{"formula": "platinum nickel boride PtNiB2", "sg": "Pmn2_1", "xc": "r²SCAN", "volume [Å³/atom]": 9.7}
{"formula": "CaZrO3", "sg": "R-3", "xc": "GGA-PBEsol", "elastic constant C33 [GPa]": 172.0, "elastic constant C44 [GPa]": 55.91, "Poisson's ratio (Hill average)": 0.306, "longitudinal speed of sound in a polycrystal [km/s]": 6.987, "transverse speed of sound in a polycrystal [km/s]": 3.695, "elastic Debye temperature [K]": 517.1}
{"formula": "calcium rhodium arsenide Ca2Rh3As", "sg": "R-3m", "case": "-0.5% biaxial strain in the (0001) plane", "xc": "HSE", "density of states within about 0.2 eV of the Fermi level [states/eV per atom]": 0.368, "energy relative to the unstrained cell [meV/atom]": 0.517, "mean in-plane stress, positive in tension [GPa]": -1.101}
{"formula": "Cs4Na2Li2TeSe3", "sg": "Fmm2", "case": "at 3 GPa", "xc": "WC", "volume [Å³/atom]": 28.8}
{"formula": "Zr-Pt-In compound Zr6PtIn", "sg": "Pm-3", "xc": "GGA-PBEsol", "volume [Å³/atom]": 20.5}
{"formula": "indium(III) sulfide (In2S3)", "sg": "C2/m", "xc": "HSE06+D3(BJ)", "lowest optical phonon at the zone centre (negative if imaginary) [cm⁻¹]": -53.26}
{"formula": "TiPdGe", "sg": "Pnma", "xc": "SOGGA", "volume [Å³/atom]": 15.0, "experiment": "TiPdGe (P-62m): volume = 15.52 Å³/atom (293 K, diffraction)"}
{"formula": "gallium aluminum antimonide GaAl3Sb4", "sg": "Pm", "xc": "GGA-PBEsol", "remark": "without LO-TO splitting", "highest zone-center phonon [cm-1]": 317}
{"formula": "lanthanum lutetium niobium oxide LaLuNb2O8", "sg": "Cm", "xc": "GGA-PBEsol", "calculated band gap [eV]": 2.87}
{"formula": "Ga3BP4", "sg": "R3m", "case": "-2% uniaxial strain along [0001]", "xc": "r²SCAN", "remark": "doubtful", "mean electronic relative permittivity": 9.561, "long-wavelength refractive index (mean over directions)": 3.092}
{"formula": "yttrium titanium boride YTiB4", "sg": "P6/mmm", "case": "on the lattice of YZrB4", "xc": "GGA-PBEsol", "resistivity times mean free path, ρλ (along c) [10⁻¹⁶ Ω m²]": 15.37}
{"formula": "strontium chloride (SrCl2)", "sg": "P-3m1", "xc": "mTASK", "calculated smallest direct gap [eV]": 9.111, "experiment": "SrCl2 (Fm-3m): band gap = 7.5 eV (Cl K and L2)"}
{"formula": "lanthanum rhodium phosphide LaRhP", "sg": "P-6m2", "xc": "GGA-PBEsol", "remark": "without LO-TO splitting", "highest zone-center phonon [cm-1]": 318}
{"formula": "Mg-Zn compound MgZn5", "sg": "P-6m2", "xc": "HSE", "volume [Å³/atom]": 16.2}
{"formula": "Zr-Au compound ZrAu3", "sg": "P6_3/mmc", "xc": "HSE", "formation energy [eV/atom]": -0.41}
{"formula": "W2CGe", "sg": "R3m", "xc": "r²SCAN", "resistivity times mean free path, ρλ (in the basal plane) [10⁻¹⁶ Ω m²]": 8.306, "resistivity times mean free path, ρλ (along c) [10⁻¹⁶ Ω m²]": 11.02}